* CaNiGa2 (Cmcm): r²SCAN bulk modulus 67 GPa
* ordered Ga0.2Al0.8Sb (Imm2), (152) surface plane: r²SCAN surface energy per unit area 0.64 J m⁻²
* Fe5Co6Ge (Immm): PBEsol+DMFT at 600 K with a fixed double counting percentage of magnetic-ion-derived states at the poorer edge of the DMFT gap Eg, reported as 0 if Eg is zero or set by a wide band 0.00 %, mean persistent Fe moment (DMFT) 2.50 Bohr magnetons
* Mg2Tc (P4/nmm): r²SCAN bulk modulus 72 GPa
* In2Cr3O8 (C2): HSE06 cell volume per atom 11.1 Å3/atom
* ZrTaSb (I4/mmm): r²SCAN cell volume per atom 21.1 Å3/atom
* monazite-type LaAsO4, (021) surface plane: r²SCAN surface energy per unit area 0.72 J m⁻²
* CaRuO4 (P-1): HSE06 magnetic moment per atom 0.00 μ_B/atom
* 1T-GeS2 (P-3m1): r2SCAN+rVV10 density 3.82 g/cc, energy relative to competing phases 114 meV per atom, cohesive energy 3.69 eV per atom [expt.: GeS2 (orthorhombic, Fdd2): density = 2.94 g/cm³ (287 K); GeS2 (phase not stated): cohesive energy = 3.63 eV per atom (heats of formation)]
* Y2Al3Si2 (C2/m): the RPA on the volume (on r2SCAN's orbitals) equilibrium volume V0 within the random phase approximation (RPA) 19.16 Å3/atom [expt.: volume = 19.11 Å³/atom (293 K, diffraction)]
* CdAlSbS (R3m): r2SCAN+rVV10 G-modulus 24 GPa, Young's modulus 64 GPa
* AgIn2AsTe2 (I-4m2): r2SCAN+rVV10 cell volume per atom 31.6 Å3/atom
* BaSiP2 (C2/c): a calculation of effective masses (r2SCAN on HSE06's structure, without spin-orbit coupling) magnitude of the exchange splitting of the valence band edge 0.00 eV
* CsCl-type RhAl: r²SCAN magnetic moment per atom 0.00 μ_B/atom
* Ba2O(OH)2 (R-3m): r²SCAN formation energy from the elements -2.13 eV per atom
* SrCaGe (Pnma), (001) surface plane: r²SCAN surface energy per unit area 0.69 J m⁻²